First-principles data

| compound | symmetry | method | result | experimental value |
|---|---|---|---|---|
| Cs3Al2F9 (cesium aluminum fluoride) | R3m, #160 | DFT-r2SCAN | atomic volume 18.2 Å3/atom | Cs3Al2F9 (P63/mmc): volume 17.80 Å³/atom (295 K, diffraction) |
| GdB4 | P4/mbm | DFT-PBE | ΔE_f -0.60 eV atom⁻¹ | - |
| Ba4CuO5 (barium copper oxide) | P21/m, #11 | DFT-r2SCAN | maximum on-site magnetic moment 0.47 μB; spontaneous magnetization 0.00 T; energy of the lowest non-ferromagnetic order relative to the ferromagnetic state -72 meV per magnetic atom | - |
| BaNi2O6Te | P312, #149 | r²SCAN+U | magnetization M 0.40 μ_B/atom | - |